Computed values

formula  symmetry  system  theory  remark  result  experiment
Cd2Hg3STe4  Cm  -0.8% uniaxial strain along [010]  PBEsol0+SOC  -  volume 31.5 Å³/atom  -
TaRh4Al5  No. 123  on the lattice of TaNi4Al5  GGA-PBEsol  -  phonon contribution to the basal-plane electrical resistivity at 300 K 8.599 μΩ cm; e-ph resistivity at 300 K (I ∥ c) 11.93 μΩ cm; total EPC strength λ 0.166; electronic mean free path at T = 300 K 25.51 nm  -
In3AlN2As2  C2  -  GGA-PBEsol  -  volume 19.3 Å³/atom  -
Ba2ZnAsP  No. 46  -  PET-MAD-S 1.6+D3(BJ) (machine-learned potential)  -  polycrystalline transverse sound velocity 1.704 km/s; elastic-constant Debye temperature TD 186.2 K  -
LaScPt2  No. 38  -  HISS  -  frequency of the lowest Γ-point optical mode (negative values denote imaginary frequencies) 60.93 cm⁻¹  -
MgCu2SiS2Se2  No. 42  -  GGA-PBEsol  -  ΔHf -0.63 eV per atom  -
Heusler TiNi2Ga  No. 225  -  HSE12s  -  calculated band gap 0.00 eV  -
Zn2CuAl3  No. 164  -  DFT-LDA  -  electronic DOS in a window of about ±0.2 eV centered on the Fermi energy 0.372 states/eV per atom  -
BaCdAgGe2  No. 119  -  r2SCAN meta-GGA  -  electronic DOS in a window of about ±0.2 eV centered on the Fermi energy 0.252 states/eV per atom; Drude plasma energy ħω_p averaged over directions 4.304 eV; ħω_p,ab 4.326 eV; Drude ħω_p (c-axis component) 4.261 eV; ρ0λ averaged over transport directions 21.57 10⁻¹⁶ Ω m²; ρλ figure of merit for basal-plane transport 21.77 10⁻¹⁶ Ω m²  -
Ag3Zn  No. 139  -  r2SCAN meta-GGA  -  electrical resistivity at 300 K 4.2 μΩ cm  -
Ti4PAsBiSb  No. 10  -  GGA-PBEsol  without LO-TO splitting  highest Γ-point phonon frequency 449 cm⁻¹  -
Ta5Cr  No. 164  -  r2SCAN meta-GGA  without LO-TO splitting  highest Γ-point phonon frequency 214 cm⁻¹  -
Cu2GaSi  No. 123  -  WC  doubtful: it includes the strain energy of another functional's geometry  ΔHf 0.06 eV per atom  -
Ba3Sn2O7  No. 65  -  GGA-PBEsol  -  calculated band gap 1.87 eV  -
Hf2MoPd  No. 123  -  HSE06 hybrid DFT  -  K0 158 GPa  -
LaBi2O4Br  No. 123  +1.6% uniaxial strain along [100], other dimensions held  r2SCAN meta-GGA  -  frequency of the lowest Γ-point optical mode (negative values denote imaginary frequencies) 45.27 cm⁻¹; mean clamped-ion dielectric constant 5.466; n∞ (orientational average) 2.338  -
AuCu2Sn  I-4m2  -  DFT-LDA  -  ρλ along the c-axis 12.04 10⁻¹⁶ Ω m²  -
Pt2Mo-type VNi2  No. 71  -  r2SCAN+rVV10  -  ΔHf -0.23 eV per atom  -
BaTi2N3  Immm  on the lattice of CaTi2N3  r2SCAN+SOC  -  calculated band gap 0.00 eV  -
pseudocubic Si3P4  No. 215  -  GGA-PBEsol  without LO-TO splitting  highest Γ-point phonon frequency 506 cm⁻¹  Si3P4 (P-43m): highest zone-centre phonon = 494 cm⁻¹ (nanostructure, infrared absorption)
ordered Pd3In1.5Ga0.5Hf  No. 65  -  HSE12s  -  volume 17.3 Å³/atom  -
AlB2-type HfB2  -  -1.5% uniaxial strain along [11-20]  WC  -  electronic DOS in a window of about ±0.2 eV centered on the Fermi energy 0.093 states/eV per atom  -
HgZn3Se2Te2  P3m1  -  r2SCAN meta-GGA  without LO-TO splitting  highest Γ-point phonon frequency 220 cm⁻¹  -
ordered Cd0.25Zn0.75O  No. 115  +0.5% uniaxial strain along [001]  MACE-MPA-0 (machine-learned potential)  without LO-TO splitting  highest Γ-point phonon frequency 511 cm⁻¹  -
SrLaNaSSe2  No. 63  -  GGA-PBEsol  -  ΔHf -1.72 eV per atom  -
Sb2Se2Te  R-3m  -2% uniaxial strain along [0001]  DFT-LDA  -  elastic strain energy 1.607 meV per atom; uniaxial stress (tension positive) -0.931 GPa  -
ordered Mg0.75Zn0.25Se  No. 215  -  M11  -  calculated band gap 7.60 eV  -
ordered Cs1.5Rb0.5AgP  No. 6  -  GGA-PBEsol  doubtful  static dielectric constant 13.1  -
ZrAuAg4  No. 191  -  GGA-PBEsol  -  elastic stiffness coefficient c33 280.4 GPa; elastic stiffness coefficient c44 13.29 GPa; Poisson's ratio (Voigt–Reuss–Hill average) 0.385; longitudinal wave velocity of the polycrystalline aggregate 3.910 km/s; polycrystalline transverse sound velocity 1.693 km/s; elastic-constant Debye temperature TD 218.9 K  -
AgAu2Al  No. 194  -  r2SCAN meta-GGA  -  ρ_calc 12.27 g/cm³; mean nearest-neighbour (NN) spacing 2.691 Å; unit cell dimension a 4.351 Å; lattice parameter c 8.730 Å; average distance from the Ag site to its 8 nearest neighbors 2.900 Å  -
ordered SrGe0.5Si0.5N2  No. 82  -  PET-OMAD-S+D3(BJ) (machine-learned potential)  -  frequency of the lowest Γ-point optical mode (negative values denote imaginary frequencies) 129.8 cm⁻¹  -
LiC2N3  Cmcm  -  HSE06+D3  -  ρ_calc 1.794 g/cm³; mean nearest-neighbour (NN) spacing 1.352 Å; unit cell dimension a 3.483 Å; b-axis lattice constant 5.581 Å; lattice parameter c 13.90 Å; average distance from the Li site to its 2 nearest neighbors 2.146 Å  -